Crystal & Symmetry & Case & Method & Atomic volume [Å³/atom] & expt. \\
\hline
Li$_{5}$Mg$_{5}$Ga$_{2}$ & C2/m & - & DFT (r2SCAN) & 19 & - \\
ZnTl$_{2}$SiP$_{4}$ & I$\bar{4}$2m & - & DFT (r2SCAN) & 23 & - \\
SrSn$_{3}$ & R$\bar{3}$m & - & DFT (r2SCAN) & 34 & - \\
Cd$_{2}$ZnO$_{3}$ & Imm2 & - & r²SCAN+rVV10 & 14 & - \\
TiGeO$_{4}$ & Pmmm & - & DFT (r2SCAN) & 10 & - \\
Be$_{12}$AlB$_{6}$ & C2/m & - & DFT (r2SCAN) & 8 & - \\
V$_{8}$O & P4$_{2}$/mnm & - & DFT (r2SCAN) & 12 & - \\
AuScS$_{2}$ & R$\bar{3}$m & - & hybrid DFT (HSE06) & 23 & - \\
ThPo$_{5}$ & Cmcm & - & r²SCAN+D4 & 42 & - \\
Rb$_{4}$Au$_{3}$Br & Cmcm & - & DFT (r2SCAN) & 38 & - \\
KAcS$_{2}$ & R$\bar{3}$m & - & r²SCAN+rVV10 & 31 & - \\
CsInSb$_{4}$ & C2 & - & DFT (r2SCAN) & 42 & - \\
As2Te2Se & R-3m & - & HSE06+D3 & 25 & - \\
Li$_{6}$GeSbSeS & I4mm & - & vdW-DF3-opt2 & 18 & - \\
AuGe$_{4}$P$_{3}$ & P$\bar{4}$3m & - & r²SCAN+rVV10 & 22 & - \\
WMo$_{2}$O$_{6}$ & P321 & - & r²SCAN+U & 12 & - \\
CrMo$_{2}$N$_{6}$H$_{6}$ & P6$_{3}$/mcm & - & r²SCAN+rVV10 & 8 & - \\
anorpiment (As$_{2}$S$_{3}$) & P$\bar{1}$ & - & r²SCAN+D4 & 25 & volume = 24.42 Å³/atom (diffraction) \\
Si$_{3}$As$_{4}$O$_{12}$ & I$\bar{4}$3d & - & r²SCAN+rVV10 & 14 & - \\
GaAlO$_{3}$ & Cc & - & DFT (r2SCAN) & 14 & - \\
ScOBr & Pnma & - & r²SCAN+rVV10 & 20 & ScOBr (Pmmn): volume = 20.36 Å³/atom (293 K, diffraction) \\
Y3Ga3Cr2O12 & Ia-3d & - & DFT (r2SCAN) & 12 & - \\
In8Pb2Sn & C2/m & - & DFT (r2SCAN) & 27 & - \\
PbLa$_{2}$Ti$_{4}$O$_{12}$ & I4/mmm & - & hybrid DFT (HSE06) & 12 & - \\
Rb$_{2}$CdZn$_{2}$Sn$_{2}$Sb$_{6}$ & I$\bar{4}$2m & - & DFT (r2SCAN) & 31 & - \\
Li$_{2}$BeSiS$_{4}$ & I$\bar{4}$2m & - & hybrid DFT (HSE06) & 18 & - \\
HfV$_{4}$O$_{12}$ & Pbcn & - & DFT (r2SCAN) & 19 & - \\
CeC & P6$_{3}$mc & no spin & DFT (r2SCAN) & 20 & - \\
Li$_{6}$Cu$_{16}$Si$_{7}$ & Fm$\bar{3}$m & - & DFT (r2SCAN) & 13 & - \\
MgSb & Pbca & - & r²SCAN+rVV10 & 28 & - \\
CaZrO2 & P63/mmc & - & DFT (r2SCAN) & 13 & - \\
BAsSe3 & C2/m & - & r²SCAN+rVV10 & 22 & - \\